Calculated properties

At the TPSSh level, Cs₅CuO₂Te in P4/mmm shows a theoretical smallest direct gap of 1.770 eV.
At the rev-vdW-DF2 level, 2H-SnS₂ in P-3m1 (at p = 3 GPa) shows a volume of 21.3 Å³/atom.
According to r²SCAN, KIBr in C2/m has an energy of formation of -1.39 eV/atom.
At the GGA-PBEsol level, La₂CdSi in Pmmm shows a density of states within about 0.2 eV of the Fermi level of 0.762 states/eV per atom, a shear modulus (Hill average) of 24.60 GPa, a Young's modulus (Hill average) of 64.51 GPa, a Drude plasma energy (mean over directions) of 3.366 eV, a resistivity times mean free path, ρλ (mean over directions) of 18.17 10⁻¹⁶ Ω m² and a Poisson's ratio (Hill average) of 0.311.
At the HSE level, ordered HfSe₀.₅S₀.₅ in Imma shows an elastic Debye temperature of 334.2 K.
In experiments on unstrained Fe0.5Ni0.5 (alloy, Fm-3m), the saturation moment per atom is 1.69 μB (experimental value quoted from Swartzendruber et al.). According to GGA-PBEsol, L10 NiFe in P4/mmm ([001], [100] shear strain component = +3.6%) has a net moment of 1.61 μB/atom.
At the GGA-PBEsol level, WAg₂Cu in I4/mmm shows an elastic constant C13 of 163.7 GPa, an elastic constant C33 of 235.2 GPa, an elastic constant C44 of 88.14 GPa, a Drude plasma energy (mean over directions) of 3.620 eV, a Drude plasma energy (in the basal plane) of 3.750 eV and a Drude plasma energy (along c) of 3.346 eV.
According to MACE-MPA-0 (machine-learned potential), Cs2RbBr3 in P-3m1 has a shear modulus (Hill average) of 5.18 GPa, a Young's modulus (Hill average) of 13.46 GPa, an elastic constant C11 of 17.85 GPa, an elastic constant C12 of 7.01 GPa, an elastic constant C13 of 8.77 GPa and an elastic constant C33 of 15.58 GPa.
At the GGA-PBEsol level, La5YAu4Cd2 in I4mm shows an energy of formation of -0.61 eV/atom.
Measurements on Sr3V2O8 (R-3m) find a band gap of 3.45 eV (powder, 295 K, UV-visible diffuse reflectance). At the HSE level, palmierite-type Sr₃V₂O₈ shows a theoretical band gap of 5.37 eV.
At the HSE level, Sc₃In₃BN₇ in R3m (remark: doubtful: the step to a band edge, which was taken from another method's bands, may not hold here) shows a theoretical band gap of 1.46 eV.
According to HSE, Y6SbAs3Se2 in C2 has a density of states within about 0.4 eV of the Fermi level of 0.251 states/eV per atom.